At the SG4 level, In4ScLuS8 (No. 12) shows a density of states N(E) averaged over approximately E_F ± 0.4 eV of 0.382 states/eV per atom.

According to DD-r2SCANH+SOC, PbSn2Ca3Te6 (No. 12) (biaxially strained by +1% in the (001) plane, cell otherwise fixed) has a theoretical E_g (direct) of 0.250 eV.

At the DFT-LDA level, Mg6SeS5 (No. 189) shows a heat of formation of -1.6 eV per atom.

In experiments on MgAl2O4 (Fd-3m), the volume is 9.45 Å³/atom (diffraction). According to DFT (PBEsol), CaTi2O4-type magnesium aluminate has an average volume per atom of 9 A^3/atom.

At the PET-OMAD-S (machine-learned potential) level, Ti2Si3 (Fdd2) shows a bulk modulus K of 144 GPa.

According to r2SCAN+D3(BJ), carbon dioxide (CO2) (No. 136) (P = 2 GPa) has a theoretical band gap of 7.3 eV.

According to DFT-LDA, Fe2WZr (No. 123) (remark: doubtful: it includes the strain energy of another functional's geometry) has a heat of formation of 0.0 eV per atom.

According to r2SCAN meta-GGA, K2TeBr3Cl3 (No. 8) has a theoretical band gap of 2.6 eV.

According to HSE12, ZnPtSr (No. 194) (lattice parameters set to BaPtZn values) (remark: doubtful) has a density of states N(E) averaged over approximately E_F ± 0.2 eV of 0.333 states/eV per atom.

According to HSE06 hybrid DFT, SrGa2B2N (I4/mmm) (at 5 GPa) (remark: without LO-TO splitting) has a highest optical phonon frequency at Γ of 1348 1/cm.

At the DFT (PBEsol) level, AlGaIn4N6 (No. 156) shows a Debye temperature Θ_D from the average sound velocity of 439.4 K.

At the DFT (PBEsol) level, Ca2TaO3 (C2/m) shows a heat of formation of -2.4 eV per atom.